With HSE12, we obtain for In2GaAs2Sb in P3m1 a computed bandgap of 0.0 eV.
Calculations on TiNiCoAl in F-43m (pressure: 8 GPa) with SCAN yield a cell volume per atom of 12 A^3/atom.
Calculations on InAlO3 in Pmn2_1 with SevenNet-0 (machine-learned potential) (remark: without LO-TO splitting) yield a highest optical phonon frequency at Γ of 1028 cm-1.
With DFT-PBEsol, we obtain for ordered Ba0.75Sr0.25 in I4/mmm a product of resistivity and electron mean free path in the ab plane of 29.75 10⁻¹⁶ Ω m² and a ρλ product along [001] of 25.41 10⁻¹⁶ Ω m².
Calculations on ordered Ba0.5Sr0.25Ca0.25 in Pmmm with DFT-PBEsol yield a cell volume per atom of 51 A^3/atom.
With DFT-r2SCAN, we obtain for LiZn2GaAl in I-4m2 (remark: without LO-TO splitting) a highest optical phonon frequency at Γ of 272 cm-1.
Calculations on Co4Ni4AsP3 in I4mm (at 5 GPa) with DFT-PBEsol yield a computed bandgap of 0.0 eV.
With DFT-HSE06, we obtain for Y2AsTe in R-3m a computed bandgap of 0.0 eV.
Calculations on LaLuSe3 in Pnma with BLYP yield an E_form of -2.0 eV atom⁻¹.
Calculations on ordered MgS0.2Se0.8 in I4/mmm with SevenNet-l3i5 (machine-learned potential) yield an E_form of -1.2 eV atom⁻¹.
Calculations on NiAl3 in C2/m with DFT (LDA) (remark: without LO-TO splitting) yield a highest optical phonon frequency at Γ of 403 cm-1.
With MS0, we obtain for ordered CdS0.25Te0.75 in Pmm2 a m_e* of 0.09 mₑ.
With DFT-PBEsol, we obtain for TaNi5 in C2/m a cell volume per atom of 11 A^3/atom.
Calculations on TaVB4 in P6/mmm (1:1 superlattice) with HISS+SOC yield a cell volume per atom of 8 A^3/atom.
With DFT-HSE06, we obtain for MgPb2Sn2S5 in Imm2 a computed minimum vertical band gap of 0.745 eV.
With GAM, we obtain for NbPt2 in I4/mmm an E_form of -0.5 eV atom⁻¹.
With DFT-r2SCAN, we obtain for layered antiperovskite Li7O2Br3 in I4/mmm (remark: without LO-TO splitting) a highest optical phonon frequency at Γ of 597 cm-1.
Calculations on SbInO3 in R3c with HSE12s (remark: doubtful) yield a cell volume per atom of 16 A^3/atom.
Calculations on PtCd5 in P-6m2 with PET-OMat-S (machine-learned potential) yield a cell volume per atom of 21 A^3/atom.
With RS-DDH+SOC, we obtain for Rb2BiSbO4 in C2 (+1.5% axial strain in the [100] direction) a computed bandgap of 3.8 eV.
With PET-MAD-S 1.6 (machine-learned potential), we obtain for ordered LuIn1.5Ga1.5N4 in P3m1 an isotropic shear modulus μ (Hill approximation) of 55.15 GPa, a Hill-averaged Young's modulus of 147.1 GPa, a c11 of 229.2 GPa, a c12 of 104.1 GPa, a c13 of 102.2 GPa and a c33 of 251.4 GPa.
Calculations on HfO2 in P42/nmc (at 7.5 GPa) with PET-OMat-S+D3(BJ) (machine-learned potential) yield a mean κ_lat (T = 300 K) of 6.968 W/mK, a 300 K lattice thermal conductivity (LTC) transverse to the c axis of 7.373 W/mK, a lattice thermal conductivity κ_L along c at 300 K of 6.158 W/mK and a directionally averaged lattice thermal conductivity at 300 K without isotope scattering of 6.978 W/mK. When HfO2 (phase not stated) at ambient pressure is measured, the thermal conductivity is 1.14 W/(m K) (298 to 698 K), the thermal conductivity is 1.7 W/(m K) (298 K, typical insulator ceramic, specific gravity 9.0) and the thermal conductivity is 1.73 W/(m K) (ceramic).
Calculations on 2H-CuAlO2 in P63/mmc (-3% uniaxial strain along [1-100]) with DFT-r2SCAN yield a cell volume per atom of 10 A^3/atom. Measurements on unstrained CuAlO2 (P63/mmc) find a volume of 9.99 Å³/atom (diffraction).
With DFT (LDA), we obtain for Li3H3I2ClBr3 in Cm a computed bandgap of 3.3 eV.